Within vdW-DF-cx, TaSbO$_{5}$ (No. 51) (remark: without LO-TO splitting) is found to have a top optical phonon of 944 cm⁻¹. ordered ZnTe$_{0.25}$Se$_{0.75}$ (No. 215) was studied in PBEsol+D3 (remark: without LO-TO splitting), where its top optical phonon equals 233 cm⁻¹. Within PET-MAD-S 1.6+D3(BJ) (machine-learned potential), ordered Hg$_{0.5}$Zn$_{0.5}$S (No. 160) (at p = 4 GPa) (remark: without LO-TO splitting) is found to have a top optical phonon of 356 cm⁻¹. rutile germanium oxide (No. 136) (TiO2 (rutile) type input geometry) was studied in PBE (remark: without LO-TO splitting), where its top optical phonon equals 786 cm⁻¹. Measurements on GeO2 (P42/mnm) find a highest zone-centre phonon of 870 cm⁻¹ (rutile, single crystal, nonpolarized backscattering Raman).